Calculated properties

According to r²SCAN, Ho3Pd4Ge4 (space group Immm) has an electrical resistivity at 300 K of 74.0 μΩ·cm.
According to PBEsol + SOC, ThPd2Si2 (space group I4/mmm) has an electrical resistivity at 300 K of 18.0 μΩ·cm.
At the PBEsol + SOC level, LaPt2B (space group P6222) shows an electrical resistivity at 300 K of 61.0 μΩ·cm.
At the r²SCAN level, DyPdIn (space group P-62m, hexagonal) shows an electrical resistivity at 300 K of 55.0 μΩ·cm.
At the r²SCAN level, YCoC2 (space group Amm2) shows an electrical resistivity at 300 K of 58.0 μΩ·cm.
According to r²SCAN, YRh2 (space group Fd-3m) has an electrical resistivity at 300 K of 25.0 μΩ·cm.
At the r²SCAN level, Y3Mg3CuZn2 (space group P-62m, hexagonal) shows an electrical resistivity at 300 K of 44.0 μΩ·cm.
At the PBEsol + SOC level, BiNiSe (space group P213, cubic) shows an electrical resistivity at 300 K of 45.0 μΩ·cm.
At the r²SCAN level, Sc3Si5 (space group P-62m, hexagonal) shows an electrical resistivity at 300 K of 42.0 μΩ·cm.
According to r²SCAN, CsCl-type RuSi (space group Pm-3m) has an electrical resistivity at 300 K of 4.6 μΩ·cm.
At the r²SCAN level, LaMgSi2 (space group I41/amd, tetragonal) shows an electrical resistivity at 300 K of 28.0 μΩ·cm.
At the PBEsol + SOC level, Sc5Bi4Se (space group I4/mmm, tetragonal) shows an electrical resistivity at 300 K of 70.0 μΩ·cm.
According to PBEsol, SrCr2As2 (space group I4/mmm) has an electrical resistivity at 300 K of 44.0 μΩ·cm. In the lab, it shows a resistivity of 48 μΩ cm (in the basal plane, 300 K, four-probe).
At the r²SCAN level, A15 Nb3Rh shows an electrical resistivity at 300 K of 32.0 μΩ·cm.
At the PBEsol + SOC level, La2NiSb4 (space group P-4m2) shows an electrical resistivity at 300 K of 42.0 μΩ·cm.
At the r²SCAN level, Sr3Ir4Ga4 (space group I-43m, cubic) shows an electrical resistivity at 300 K of 78.0 μΩ·cm.